Crystal  Symmetry  Case  Theory  Remark  Result  observed
WP4  #12  -  DFT (PBEsol)  -  volume 16 Å³ per atom  -
GaAlCuS3Br  #8  -  DFT (PBEsol)  -  aggregate shear-wave velocity VS 2.556 km/s; θD from elastic constants 306.8 K  -
delafossite AgInO2  R-3m  -1.6% biaxial strain in the (11-20) plane  DFT (PBEsol)  -  strain-induced change in total energy 6.430 meV/atom; mean biaxial stress (tension positive) -4.231 GPa  -
Rh2LaSi2N  #139  -  r2SCAN meta-GGA  -  bulk resistivity × MFP, c direction 16.75 10⁻¹⁶ Ω m²  -
MoZr5  #12  (001)-plane biaxial strain: +1.2%  SG4  -  theoretical VBM–CBM gap 0.0 eV  -
brownmillerite In2Sr2O5  -  uniaxial ε_[100] = +1.6%, ε⊥ = 0  DFT (PBEsol)  -  strain-induced change in total energy 1.860 meV/atom; σ_uniaxial (tensile > 0) 2.391 GPa  -
CrRbS2  #160  -  SevenNet-l3i5 (machine-learned potential)  without LO-TO splitting  highest-frequency Γ mode without LO–TO splitting 293 cm-1  -
Bi2STeBr2  #156  -  optPBE-vdW  -  incompressibility 19 GPa  -
MgCaSF2  #99  -  DFT (PBEsol)  -  C33 87.06 GPa; C44 20.88 GPa; Poisson's ratio (Hill) 0.316; longitudinal wave velocity of the polycrystalline aggregate 6.411 km/s; aggregate shear-wave velocity VS 3.325 km/s; θD from elastic constants 439.5 K  -
AgCs2Br  #123  -  HSE06 hybrid DFT  -  theoretical minimum vertical band gap 1.833 eV  -
InCuBe2S4  #121  cell parameters taken from Be2CuGaS4  r2SCAN meta-GGA  -  average nearest-neighbor distance 2.154 Å; ⟨d⟩ from the In site to its 4 NNs 2.406 Å  -
Sr2SH2  #139  -  DFT (PBEsol)  -  volume 18 Å³ per atom  -
Rh2RuTa  #123  -  HSE06 hybrid DFT  -  incompressibility 302 GPa  -
TiCs2F4Cl2  #12  (001) biaxial strain, ε∥ = +1.6%, ε⊥ = 0  DFT (PBEsol)  -  softest optical mode frequency at q = 0 (negative if unstable) 42.53 cm-1; direction-averaged optical dielectric constant 2.345; isotropically averaged refractive index n(λ → ∞) 1.531  -
In2CdBa2O6  #12  -  r2SCAN+D3(BJ)-ATM  -  hole effective mass mh* harmonically averaged over directions 1.531 m₀  -
Co3Sr2O5  #71  -  r2SCAN meta-GGA  doubtful: the cell isn't fully relaxed  volume 12 Å³ per atom  -
Zn2CdSeTe2  #156  -  PET-MAD-S 1.6 (machine-learned potential)  -  C44 17.36 GPa; Poisson's ratio (Hill) 0.311; longitudinal wave velocity of the polycrystalline aggregate 3.578 km/s; aggregate shear-wave velocity VS 1.875 km/s; θD from elastic constants 204.2 K  -
ordered Ag2PtIn0.5Al0.5  #187  -  HSE06 hybrid DFT  -  volume 18 Å³ per atom  -
Fr4ZnSb2  R-3m  -  PBEsol+SOC  -  ΔEf -0.4 eV per atom  -
LiAlO2  I-42d  -  r2SCAN meta-GGA  without LO-TO splitting  highest-frequency Γ mode without LO–TO splitting 773 cm-1  -
Au3V2Nb  #123  cell parameters taken from NbV2Rh3  DFT (PBEsol)  -  electronic density of states near the Fermi level (within about 0.2 eV) 0.908 states/eV per atom; direction-averaged Drude plasma frequency 6.091 eV; ħω_p,ab 6.759 eV; intraband plasma frequency ωp (E ∥ c) 4.467 eV; bulk resistivity × MFP, directional mean 6.752 10⁻¹⁶ Ω m²; ab-plane ρ × λ 5.274 10⁻¹⁶ Ω m²  -
Sc2MoB6  P6/mmm  -  HSE06 hybrid DFT  doubtful: it includes the strain energy of another functional's geometry  ΔEf -0.8 eV per atom  -
gamma-Ge3N4  Fd-3m  +3% uniaxial strain along [111]  r2SCAN+D3(BJ)-ATM  without LO-TO splitting  highest-frequency Γ mode without LO–TO splitting 834 cm-1  unstrained Ge3N4 (Fd-3m): highest zone-centre phonon 854 cm⁻¹ (polycrystal, Raman)
Ge5Si3C2  R3m  -  DFT (PBEsol)  -  volume 17 Å³ per atom  -